First-principles data

* rubidium monoxide (Rb2O) (R-3m), (10-11) facet, film thickness 14.6 Å: DFT-PBEsol (remark: doubtful: it includes the strain energy of another functional's geometry) surface energy 0.2 J/m²
* α-lithium gallium oxide(11-20) surface, film thickness 7.3 Å: WC conduction band minimum below the vacuum level 3.3 eV
* Al4Co3Ru (P4/mmm), neutral cobalt-on-aluminum antisite (8-fold site), 32-atom simulation cell: DFT-PBEsol average displacement of first-nearest-neighbor atoms away from the defect site -0.019 Å, maximum displacement of a host atom from its unrelaxed position 0.039 Å
* RuW(11-20) surface (R-3m), film thickness 6.9 Å: DFT-PBEsol (remark: doubtful) density of states within about 0.2 eV of the Fermi energy 1.017 states/eV per atom
* SrMn2As2 (P-3m1), (11-20) surface, 5.9 Å film: DFT (r2SCAN) (remark: not the ground state; doubtful) workfunction 3.3 eV
* ordered Mg0.5Zn0.5O(10-10) surface (R-3m), film thickness 4.4 Å: HSE06@PBE calculated band gap 2.5 eV [expt.: Mg0.5Zn0.5O (alloy): band gap 4.5 eV (film, metastable solid solution)]
* KI (Immm), Se substituting for I, under -2.25% of biaxial strain in the (110) plane, 1 in 16: DFT-PBEsol (remark: doubtful) highest spin moment of any atom 0.344 μ_B
* PdLi2H4 (I4/mmm): DFT-PBEsol (remark: doubtful) directionally averaged hole effective mass (harmonic mean) 1.119 m_e
* titania (TiO2) (Pnma), (001) facet, film thickness 18.1 Å: rSCAN (remark: doubtful: it includes the strain energy of another functional's geometry) surface energy 0.8 J/m² [expt.: TiO2 (rutile, P42/mnm): mean surface energy 2.2 J/m² (surface enthalpy)]
* SrAu2O4 (I41/a): DFT (r2SCAN) lattice parameter along the a axis 6.220 Å, c lattice constant 10.21 Å [expt.: a = 6.183, c = 10.17 Å (powder X-ray diffraction)]
* L12 NbCo3 (Pm-3m), (111) surface, 12.4 Å film: vdW-DF-cx density of states within about 0.2 eV of the Fermi energy 1.397 states/eV per atom
* HgSnS2 (R3m), 2D sheet, thickness 1 layer: rSCAN calculated band gap 0.0 eV
* PX-phase PTO, bismuth on the lead site, 1 of 8 replaced: DFT-PBE lattice parameter along the a axis 12.60 Å, c lattice constant 3.818 Å, mean distance between the dopant and its 5 nearest neighbours 2.330 Å, lattice volume change on a per-atom basis -0.932 %
* Ti2Y2GeSi (P4mm), neutral titanium-on-yttrium antisite (next to 1 Ge, 4 Si and 4 Ti), 24-atom simulation cell: rSCAN density of states within about 0.4 eV of the Fermi energy 0.871 states/eV per atom
* antimony triselenide (Sb2Se3) (Pnma), 2D sheet, 2-layer slab: r2SCAN+D4 calculated lowest direct bandgap 1.108 eV [expt.: bulk Sb2Se3 (orthorhombic, Pnma): smallest direct gap 1.17 eV (298 K)]
* hexagonal potassium antimonide: DFT-PBEsol lattice parameter along the a axis 6.021 Å, c lattice constant 10.69 Å, calculated density 2.367 g/cm^3, average nearest-neighbor distance 3.510 Å, smallest interatomic separation 3.476 Å [expt.: a = 6.037, c = 10.716 Å (hexagonal), density 2.35 g/cm³ (hexagonal, calculated from crystal structure)]
* K2AgBiSb2 (P-4m2), Pb substituting for Bi, 1 in 4: DFT-PBE ΔE_sub -0.1 eV
* Sn3Si3C2Ge4 (Pmm2): PBE+D3(BJ) density of states within about 0.4 eV of the Fermi energy 0.149 states/eV per atom
* zinc metasilicate (ZnSiO3) (C2/m): DFT-PBE cell volume per atom 10 Å³/atom [expt.: ZnSiO3 (C2/c): volume 11.05 Å³/atom (diffraction)]
* delta-tungsten mononitride(11-20) surface (P-6m2), film thickness 7.1 Å: PW91 (remark: doubtful: it includes the strain energy of another functional's geometry) surface energy 1.9 J/m²
* Ta2Si (I4/mcm), neutral Si vacancy, 24-atom cell, Ta-rich: DFT-PBEsol formation energy E_f 1.8 eV
* VHfSi4(010) surface (Amm2), film thickness 3.6 Å: WC workfunction 4.6 eV
* InSb3Te6, neutral tellurium-on-antimony antisite (site 1 of 3) in a sheet, 20-atom simulation cell: DFT-PBEsol (remark: doubtful) workfunction 4.4 eV
* BeSiP2 (R3m): WC (remark: doubtful: the gap is so narrow that the bands may be crossed or inverted) calculated lowest direct bandgap 1.308 eV
* ZrTiP2Cl2 (Pm): r2SCAN+D3(BJ) average interlayer spacing 5.981 Å
* Co4GeSi3 (R3), neutral Si-on-Ge antisite, 32-atom cell, from the pure elements: DFT (LDA) (remark: doubtful: it includes the strain energy of another functional's geometry) formation energy E_f -0.8 eV
* 3C-silicon carbide(110) surface (F-43m), 4.6 Å film with H-terminated surfaces: PBE0@PBE IP 6.2 eV
* InSc2N3(100) surface (C2/m), film thickness 13.6 Å: DFT (LDA) (remark: doubtful: it includes the strain energy of another functional's geometry) surface energy 1.2 J/m²
* Bi2MnSe4 (P-1), antimony on the bismuth site (7-fold site), 1 of 8 replaced: DFT (r2SCAN) (remark: not the ground state) ΔE_sub 0.3 eV
* Na2ZnGeO4 (C2221): DFT-PBEsol cell volume per atom 14 Å³/atom [expt.: Na2ZnGeO4 (Pc): volume 13.26 Å³/atom (diffraction)]
* Sc2S2Se(100) surface (I-4m2), film thickness 5.7 Å: DFT (LDA) IP 5.6 eV
* Au2Ti (I4/mmm): AM05 density of states within about 0.2 eV of the Fermi energy 0.716 states/eV per atom, mean carrier speed at the Fermi energy 1.628 10⁵ m/s, highest spin moment of any atom 0.038 μ_B